Formula	Symmetry	System	Functional	Remark	Result	experiment
GeO2	C2	-	HSE06+BSE	-	binding energy of the lowest direct exciton 1.060 eV; energy of the lowest bright exciton 4.833 eV; refractive index at 589 nm with excitons 1.726	GeO2 (quartz, P3121): refractive index = 1.735
CaTiO₃	Imma, no. 74	-	PBEsol	-	volume 11.1 Å³/atom	CaTiO3 (Pnma): volume = 11.18 Å³/atom (diffraction)
KGaGeS₄	I4̄, no. 82	-	optB88-vdW	-	calculated band gap 2.55 eV	-
RbNaCd₂P₂	P4mm, no. 99	-	r2SCAN	-	lowest optical phonon at the zone centre (negative if imaginary) 69.22 cm⁻¹	-
K₂Li₂ZrSe₄	C2/m, no. 12	-	HSE12	-	calculated band gap 1.98 eV	-
Mo₄Se₅STe₂	P1, no. 1	-	HSE06+D3(BJ)	-	calculated band gap 1.02 eV	-
TaNb3Pt4	Fmm2	-	PBEsol	-	density of states within about 0.4 eV of the Fermi level 0.790 states/eV per atom; shear modulus (Hill average) 120.3 GPa; Young's modulus (Hill average) 312.4 GPa; highest zone-centre vibration of the computed cell 242.4 cm⁻¹; energy of mixing from NbPt and TaPt in the Pmma structure -2.416 meV/atom; Poisson's ratio (Hill average) 0.298	-
GeAsSe	Pnna, no. 52	-1.5% biaxial strain in the (001) plane	r2SCAN+D3(BJ)	without LO-TO splitting	top optical phonon 331 cm-1	-
CaBi₂ZrO₆	R3̄, no. 148	-	HSE06	-	calculated smallest direct gap 3.874 eV	-
Zr₈FeNiCo₂	P422, no. 89	-	PBEsol	-	longitudinal speed of sound in a polycrystal 4.548 km/s; transverse speed of sound in a polycrystal 1.836 km/s; elastic Debye temperature 237.5 K	-
Hg₈S₆SeTe	R3m, no. 160	-	Stillinger-Weber (force field)	-	elastic constant C44 19.31 GPa; Poisson's ratio (Hill average) 0.349; longitudinal speed of sound in a polycrystal 3.377 km/s; transverse speed of sound in a polycrystal 1.626 km/s; elastic Debye temperature 182.8 K	-
SnGe₂SiTe₈	P4̄, no. 81	-	r2SCAN	doubtful: it relaxed to a cell whose proportions differ from the given one's by over 8%	elastic Debye temperature 132.1 K	-
AgPtCuAl	Pmmm, no. 47	-	AM05	-	density of states within about 0.2 eV of the Fermi level 0.369 states/eV per atom; mean Fermi velocity 7.012 10⁵ m/s	-
TiTaRu₄Al₂	P4/mmm, no. 123	-	PBEsol	-	bulk modulus 243 GPa	-
chalcopyrite MgGeAs₂	-	-	PBE0@PBE	-	calculated smallest direct gap 2.025 eV	-
In₅GaAs₂Sb₄	C2, no. 5	-	PBEsol	-	energy of formation -0.10 eV/atom	-